Crystal & Space group & Functional & Mean atomic volume [Å³/atom] & experimental value \\
\hline
Au$_{2}$Al & Fmmm, no. 69 & MACE-MPA-0 (machine-learned potential) & 16.9 & - \\
ZrNb2Mo & P4/mmm & MACE-MPA-0 (machine-learned potential) & 18.6 & - \\
MoNb2W5 & Cmcm & DFT (r2SCAN) & 16.3 & - \\
V$_{5}$Mo & Cmmm, no. 65 & DFT (r2SCAN) & 13.7 & - \\
Y2PdAs2 & P63mc & PET-OMat-S (machine-learned potential) & 22.1 & - \\
Sr$_{3}$P$_{2}$ & P$\bar{3}$m1, no. 164 & DFT (PBEsol) & 29.6 & - \\
Mg$_{4}$In$_{3}$ & P6$_{3}$/m, no. 176 & PET-OMat-S (machine-learned potential) & 23.7 & - \\
ZrRuAl & P$\bar{6}$2m, no. 189 & PET-OMat-S (machine-learned potential) & 17.2 & - \\
LaScO$_{3}$ & P$\bar{6}$m2, no. 187 & hybrid DFT (HSE06) & 18.5 & LaScO3 (Pnma): volume 13.31 Å³/atom (diffraction) \\
YAgTe$_{2}$ & P$\bar{3}$m1, no. 164 & DFT (PBEsol) & 27.3 & - \\
Mg$_{2}$Au & C2/m, no. 12 & DFT (r2SCAN) & 18.5 & Mg2Au (Pnma): volume 18.99 Å³/atom (diffraction) \\
RuPt & P4/nmm, no. 129 & MACE-MPA-0 (machine-learned potential) & 14.8 & - \\